Calculated properties

## Sc4NiRh2Au in R-3m, rhombohedral
r²SCAN results
optical dielectric constant (real part, 633 nm): -3.5
imaginary part of the dielectric function at 633 nm: 8.0

## YZnInTe3 in Cmcm
r2SCAN+rVV10 results
band-gap shift per unit pressure: -148 meV/GPa
theoretical derivative of the band gap with respect to ln V: 3.98 eV
theoretical derivative of the smallest direct gap with respect to ln V: 2.81 eV
bulk modulus: 26.9 GPa

## CsNaNp2Cl8 in C2/m, monoclinic
r2SCAN+rVV10 results
conduction-band effective mass: 15.00 mₑ

## AgTaS3 in P21/m
r2SCAN+rVV10 results
distance between the nearest silver and sulfur atoms: 2.44 Å
distance between the nearest tantalum and sulfur atoms: 2.45 Å

## CaRh4As3 in P4/mmm
r²SCAN results
optical dielectric constant (real part, 633 nm): 1.7
imaginary part of the dielectric function at 633 nm: 24

## La4Co2Ni in I-42d, tetragonal
r²SCAN results
average La Bader charge: 1.00 e
average Co Bader charge: -1.37 e
average Ni Bader charge: -1.26 e

## CaZnMnF6 in P-31c, trigonal
HSE results
maximum absolute site-projected moment within Mn spheres: 4.32 Bohr magnetons

## CaLaMgZn in P4mm
r²SCAN results
theoretical E_gap: 0.00 eV

## La2Pd3AgSb4 in P-4m2, tetragonal
r²SCAN results
absorption cross section per unit volume of a small sphere in water from 400 to 700 nm: 17 μm²/μm³
absorption cross section per unit volume of a small sphere in water from 700 to 1350 nm: 7.3 μm²/μm³

## CaHBr in Cmcm
r2SCAN+rVV10 results
average volume per atom: 21.0 A^3/atom
experimental value: CaHBr (P4/nmm): volume = 19.62 Å³/atom (diffraction)

## Fe3Ni in P2/m, monoclinic
r²SCAN results
C11: 376 GPa
C12: 92.7 GPa
C13: 83.3 GPa
C22: 313 GPa
C23: 161 GPa
C33: 325 GPa

## BaCl4 in P-1, triclinic
r2SCAN+rVV10 results
conduction-band effective mass: 3.30 mₑ

## CmHBr2 in P6_3/mmc, hexagonal
r2SCAN+rVV10 results
largest on-site spin moment (sphere-integrated): 6.30 Bohr magnetons

## Hf6CrTe2 in P-62m
r²SCAN results
largest on-site spin moment (sphere-integrated): 2.19 Bohr magnetons

## Tl2HfCl4F2 in C2/m, monoclinic
r2SCAN+rVV10 results
distance between the nearest hafnium and fluorine atoms: 1.97 Å
distance between the nearest hafnium and chlorine atoms: 2.47 Å
distance between the nearest thallium and fluorine atoms: 2.78 Å

## Sr3Ni2Ir7 in R-3m, rhombohedral
r²SCAN results
nickel electric field gradient (V_zz): -1.82 ×10²¹ V/m²
quadrupole asymmetry parameter for nickel: 0.00
absolute value of the nuclear quadrupole coupling constant of nickel: 7.12 MHz
highest zero-field quadrupole resonance frequency of the Ni nuclei: 3.56 MHz

## Hf2(CN2)N2 in P-3m1
r2SCAN shifted to the HSE06 gap results
index of refraction at 589 nm for light polarized perpendicular to the c-axis: 2.34
real part of the refractive index for E ∥ c at 589 nm: 2.72

## Y2Pt6Ge in C2/m, monoclinic
r²SCAN results
ε″ (interband, 3 eV): 14
ε″ (interband, 5 eV): 7.5

## Ca2CuAu4Al3 in P-4m2
r²SCAN results
ρλ along the worst axis: 23.7 ×10⁻¹⁶ Ω m²

## Mg5In3 in Fmmm
r²SCAN results
average volume per atom: 22.5 A^3/atom

## KTlPuBr6 in P-31c, trigonal
r2SCAN+rVV10 results
valence band effective density of states N_v at 300 K: 2.3e+19 cm⁻³
spacing between the uppermost valence band and the next one of like spin: 0.07 eV
splitting between the highest spin-up and highest spin-down valence states: 0.02 eV

## C13H7F4N in Pc, monoclinic
r2SCAN+rVV10 results
avg. Bader vol. (C): 9.8 Å^3
avg. Bader vol. (H): 6.4 Å^3
avg. Bader vol. (N): 15.6 Å^3
avg. Bader vol. (F): 15.5 Å^3

## RuGa6 in Cmcm, orthorhombic
r²SCAN results
distance between the nearest ruthenium and gallium atoms: 2.56 Å
Ga–Ga nearest-neighbor distance: 2.63 Å

## Ni2CoSi in P21/m
r²SCAN results
Co local moment: 1.24 Bohr magnetons
Si local moment: -0.03 Bohr magnetons

## LaPdGa2Ge in Imm2, orthorhombic
r²SCAN results
CIELAB lightness L*: 79
CIELAB a* (+ red, − green): -1
b* value: -1
metric chroma C*_ab: 1

## PdAu2Zn6 in C2/m, monoclinic
r²SCAN results
theoretical E_gap: 0.00 eV

## BaIr4In2Sn4 in I-42m, tetragonal
r2SCAN + SOC results
r2SCAN band gap with spin-orbit coupling: 0.00 eV

## VW2Pt8 in C2/m, monoclinic
r²SCAN results
ρλ along the worst axis: 25.8 ×10⁻¹⁶ Ω m²

## CaGa2Ge2 in P-3m1, trigonal
r²SCAN results
distance between the nearest gallium and germanium atoms: 2.52 Å
distance between the nearest calcium and germanium atoms: 3.05 Å

## Sr2CuH6 in I4/mmm, tetragonal
r²SCAN results
wavelength of the reflectance dip: 510 nm
dip reflectance: 8 %

## tavorite LiNi(SO4)F
r2SCAN+U results
shear modulus of elasticity: 34.9 GPa
elastic modulus: 90.2 GPa
negative ratio of transverse to axial strain: 0.29
ρ_calc: 3.47 g/cm3
bulk modulus: 69.5 GPa
A_U: 0.93

## Sc5Zn2Sb in I4/mcm, tetragonal
r²SCAN results
DOS at E_F: 0.70 per eV per atom